Computed values

[DFT-PBE] TaSiC2 in #186, neutral Si vacancy, 32-atom cell, from the pure elements (remark: doubtful: it includes the strain energy of another functional's geometry): formation enthalpy = 3.90 eV
[PBE+SOC] NbSiAs (100) surface in #129, 8.8 Å film: work function = 4.49 eV
[DFT-r2SCAN] WSn2 (0001) surface in #180, 7.5 Å film: nearest-neighbor distance averaged over all atoms = 2.800 angstrom, extent of the slab's atomic coordinates along the surface normal = 5.281 angstrom, shortest interatomic distance = 2.686 angstrom
[PBE+D3(BJ)] W4S3O5 in #8, nanosheet, 2 layers: conduction-band effective mass = 0.39 m0
[DFT-PBE] ordered Zr0.5Ti0.5O2 (100) surface in #51, 3.9 Å film: valence band maximum below the vacuum level = 7.05 eV
[LAK] Ag2Se (silver selenide) in #63, (100) surface, 4.5 Å film: valence band maximum below the vacuum level = 5.60 eV
[PET-OMAD-S (machine-learned potential)] TiSn3S4Te2Se2 in C2/m: atomic volume = 25.1 Å³ per atom
[DFT-PBEsol] Al7Ga2P3As6 in Cm: density = 3.650 g/cm³, nearest-neighbor distance averaged over all atoms = 2.408 angstrom, a-axis lattice constant = 6.864 angstrom, unit-cell parameter b = 11.89 angstrom, c = 9.709 angstrom, β angle of the conventional unit cell = 90.01 °
[HSE06@PBE] GeAsSe, neutral Ge-on-As antisite in a sheet, 24-atom cell: calculated largest spacing between adjacent energy levels near the Fermi level = 1.113 eV, calculated energy of the lowest unoccupied state relative to the highest occupied state = 0.960 eV, total magnetic moment per cell = 1 Bohr magnetons, largest atomic spin magnetic moment = 0.139 Bohr magnetons
[DFT-r2SCAN] SiO2 (silica) in #198: a-axis lattice constant = 7.098 angstrom [lab value: a = 7.16 Å (β-cristobalite)]
[r2SCAN+D3(BJ)] Nb3AlC2 in #194, neutral Al vacancy, 48-atom cell: mean density of states in a window of roughly ±0.4 eV centred on EF = 0.329 states/eV per atom
[PET-OMat-S (machine-learned potential)] In3Ga4P7 in #1, Sn substitutional on In (site 2 of 3), 1 in 6: ΔE_sub = 0.63 eV
[DFT-PBEsol] cubic silver oxide (111) surface in #224, 10.9 Å film: valence band maximum below the vacuum level = 5.03 eV
[DFT (LDA)] FeSe (iron selenide) in #129, nanosheet, 3 layers (remark: doubtful): work function = 4.59 eV [lab value: FeSe (P4/nmm): work function 5.05 eV (on the (001) face, by laser photoemission, on a cleaved crystal)]
[DFT-PBEsol] Al4NiAg3 in #166 (remark: doubtful: it includes the strain energy of another functional's geometry): formation enthalpy = -0.10 eV atom⁻¹
[MACE-MPA-0 (machine-learned potential)] TaZrNb2W2 in #51: formation enthalpy = 0.03 eV atom⁻¹
[DFT-PBEsol] Ag2Cu3Se4 in P-43m: a-axis lattice constant = 5.741 angstrom
[DFT-r2SCAN] ordered Si0.5Ge1.5N2O in #1, neutral Si-on-Ge antisite (site 1 of 3), 30-atom cell, from the pure elements (remark: doubtful: it includes the strain energy of another functional's geometry): formation enthalpy = -2.96 eV
[DFT (LDA)] W3Ge2Si4, (100) film, about 12 Å thick ({112} on the underlying tetragonal axes): a-axis lattice constant = 4.555 angstrom, unit-cell parameter b = 4.556 angstrom, nearest-neighbor distance averaged over all atoms = 2.509 angstrom, thickness d from the bottommost to the topmost atom = 11.16 angstrom
[PBE+D3(BJ)] 4Hb-TaSe2 in P63/mmc, sheet, 1 layer: mean density of states in a window of roughly ±0.2 eV centred on EF = 0.611 states/eV per atom
[DFT-PBEsol] WP2 in C2/m, (110) surface, 11.6 Å film: γ_surf = 1.60 J/m²
[DFT-PBE] ordered YTa0.5Nb0.5O4 in #71: atomic volume = 13.4 Å³ per atom
[DFT-PBEsol] InAlS3 in R3c: atomic volume = 19.3 Å³ per atom
[DFT-PBEsol] LaNi2Si2 in I4/mmm: mean density of states in a window of roughly ±0.2 eV centred on EF = 0.753 states/eV per atom
[PW91] C54 TiSi2 in Fddd, (100) surface, 4.8 Å film: mean density of states in a window of roughly ±0.2 eV centred on EF = 0.622 states/eV per atom
[SCAN] B6C3SeS2, neutral Se-on-S antisite in a sheet, 36-atom cell (remark: doubtful): electron affinity χ = 3.35 eV
[DFT-PBEsol] HfSeS, nanosheet: electron affinity χ = 5.10 eV
[GLLB-SC] BiF3 (bismuth trifluoride) in #62, (001) surface, 7.6 Å film: calculated electronic band gap = 7.38 eV
[DFT-PBEsol] rutile TiO2 in P42/mnm, (001) surface, 5.9 Å film: γ_surf = 1.10 J/m² [lab value: TiO2 (rutile, P42/mnm): mean surface energy 2.2 J/m² (anhydrous surface)]
[PBE+D3(BJ)] TlGaPAs (11-20) surface in #160, 4.1 Å film: electron affinity χ = 3.94 eV
[SevenNet-l3i5 (machine-learned potential)] Li2ClF in #123: atomic volume = 13.0 Å³ per atom
[PET-MAD-S 1.6 (machine-learned potential)] Ga2AsN (010) surface in #8, 5.3 Å film: γ_surf = 0.79 J/m²